DFT results

DD-r2SCANH with spin-orbit coupling run on SrP2 (P21/c) finished: calculated electronic band gap = 1.6 eV; vs measured: band gap = 1.3 eV (UV-vis spectroscopy)